DFT results

[vdW-DF-C09] PbGeSi (C2, #5): calculated band gap E_g = 0.00 eV
[WC] LiNbO3-type ZnGeO3 (R3c, #161): calculated band gap E_g = 1.57 eV
[DFT-LDA] Sc2SeTe2 (R-3m, #166), 2D form, thickness of 2 layers: calculated band gap E_g = 0.00 eV
[DFT-LDA] NaBiF4 (R-3m, #166): calculated band gap E_g = 4.44 eV
[DFT-LDA] ordered Hf0.5Zr0.5O2 (Pmmn, #59): calculated band gap E_g = 3.99 eV
[PBEsol+D3(BJ)] wurtzite HgTe (P63mc), (10-10) surface, 15.9 Å film: calculated band gap E_g = 0.16 eV [lab value: bulk HgTe (F-43m): band gap = 0 eV (a semimetal, at an unstated temperature)]
[HSE03] ordered WS1.5Te0.5 (Pmc2_1, #26): calculated band gap E_g = 1.21 eV
[DFT-LDA] rock-salt VC: calculated band gap E_g = 0.00 eV [lab value: band gap = 0 eV (NaCl type, a metal, no gap)]
[DFT (PBE)] PdNiSi2 (P2_1/m, #11), (001) slab, film thickness 11.7 Å: calculated band gap E_g = 0.00 eV
[HSE06@PBE] GaAl2As3, (100)-oriented film, approx. thickness: 10 Å, orientation: {110} (parent cubic basis): calculated band gap E_g = 1.50 eV
[GFN1-xTB (tight binding)] LiAg3I4 (P-43m, #215): calculated band gap E_g = 2.91 eV
[HSE06@PBE] ordered ZrBr3.5Cl0.5 (P1, #1): calculated band gap E_g = 4.17 eV
[HSE06@PBE] Ga2AlP3 (I-4m2, #119), (100) slab, film thickness 7.7 Å: calculated band gap E_g = 2.00 eV
[DFT (PBE)] RuPtO4 (Cmmm, #65), (100) slab, film thickness 6.4 Å: calculated band gap E_g = 0.00 eV
[DFT (PBEsol)] NiAl3 (P2_1/m, #11): calculated band gap E_g = 0.00 eV [lab value: NiAl3 (Pnma): band gap = 0 eV (metallic, no gap)]
[HSE06@PBE] wurtzite InP, (11-20) slab, film thickness 4.2 Å: calculated band gap E_g = 2.69 eV [lab value: InP (P63mc): band gap = 1.42 eV (nanostructure, 300 K, photoluminescence)]